Computed values

At the r2SCAN meta-GGA level, Hf2AlN MAX phase in P63/mmc shows a volume of 15.6 Å³ per atom.
According to r2SCAN meta-GGA, Co$_2$N in Pnnm has a volume of 9.2 Å³ per atom. When it is measured, the volume is 9.52 Å³/atom (diffraction).
According to r2SCANh, Al2 Bi1 S4 in P4/nnc has a volume of 24.7 Å³ per atom.
At the r2SCAN meta-GGA level, SiSe in C2/m shows a volume of 27.6 Å³ per atom.
According to r2SCAN meta-GGA, BaTi(PO$_4$)$_2$ in C2/c has a volume of 13.9 Å³ per atom.
According to r2SCAN meta-GGA, T2-MgAl2C2 in P-3m1 has a volume of 11.4 Å³ per atom. As measured, it has a volume of 11.49 Å³/atom (298 K, diffraction).
At the r2SCAN meta-GGA level, BaPd8As4 in I4/m shows a volume of 18.7 Å³ per atom.
According to r2SCAN+rVV10, AgBiOS in P4/nmm has a volume of 17.6 Å³ per atom.